[DFT (PBEsol)] ZrTiGe2O8 (Immm) (remark: without LO-TO splitting): highest phonon wavenumber at q = 0 (without LO–TO splitting) = 806 cm⁻¹
[GFN1-xTB (tight binding)] Zr3SSe5 (P3m1) (remark: doubtful: it relaxed to a cell whose proportions differ from the given one's by over 8%; without LO-TO splitting): highest phonon wavenumber at q = 0 (without LO–TO splitting) = 254 cm⁻¹
[DFT (PBEsol)] Ge9C (R3m), +0.8% uniaxial strain along [0001] (remark: without LO-TO splitting): highest phonon wavenumber at q = 0 (without LO–TO splitting) = 613 cm⁻¹
[DFT (PBEsol)] Ge4SeTe3 (P4/mmm) (remark: without LO-TO splitting): highest phonon wavenumber at q = 0 (without LO–TO splitting) = 145 cm⁻¹
[Stillinger-Weber (force field)] Hg3Se4Te2Zn3 (Cm), at 0.5 gigapascals (remark: without LO-TO splitting): highest phonon wavenumber at q = 0 (without LO–TO splitting) = 303 cm⁻¹
[r2SCAN meta-GGA] Pd3Si2 (R-3m), +2.4% biaxial strain in the (0001) plane, other dimensions held (remark: without LO-TO splitting): highest phonon wavenumber at q = 0 (without LO–TO splitting) = 356 cm⁻¹
[MACE-MPA-0 (machine-learned potential)] CdGaSe2Te2Tl (C2) (remark: without LO-TO splitting): highest phonon wavenumber at q = 0 (without LO–TO splitting) = 210 cm⁻¹
[r2SCAN meta-GGA] ScZnZr2 (I-4m2) (remark: without LO-TO splitting): highest phonon wavenumber at q = 0 (without LO–TO splitting) = 232 cm⁻¹
[vdW-DF3-opt1] InN (F-43m), -4.5% biaxial strain in (110), no Poisson relaxation (remark: without LO-TO splitting): highest phonon wavenumber at q = 0 (without LO–TO splitting) = 530 cm⁻¹ [experiment: InN (F-43m): highest zone-centre phonon 457 cm⁻¹ (film, Raman scattering)]
[r2SCAN meta-GGA] Al2BiSb (I-42d) (remark: without LO-TO splitting): highest phonon wavenumber at q = 0 (without LO–TO splitting) = 332 cm⁻¹
[DFT (PBEsol)] C3Si3Ti2W4 (P3m1) (remark: without LO-TO splitting): highest phonon wavenumber at q = 0 (without LO–TO splitting) = 727 cm⁻¹
[r²SCAN+D3(BJ)] S3SnTeV (P3m1) (remark: without LO-TO splitting): highest phonon wavenumber at q = 0 (without LO–TO splitting) = 344 cm⁻¹
[DFT (PBEsol)] AlGa2InS6 (Cm) (remark: without LO-TO splitting): highest phonon wavenumber at q = 0 (without LO–TO splitting) = 387 cm⁻¹
[DFT (PBEsol)] BiBrSr4Te2 (I4/mmm) (remark: without LO-TO splitting): highest phonon wavenumber at q = 0 (without LO–TO splitting) = 130 cm⁻¹
[DFT (PBEsol)] Sc2InGaN4 (P2/m) (remark: without LO-TO splitting): highest phonon wavenumber at q = 0 (without LO–TO splitting) = 648 cm⁻¹
[HSE06 hybrid DFT] F5GaNa2 (P4/mmm) (remark: without LO-TO splitting): highest phonon wavenumber at q = 0 (without LO–TO splitting) = 627 cm⁻¹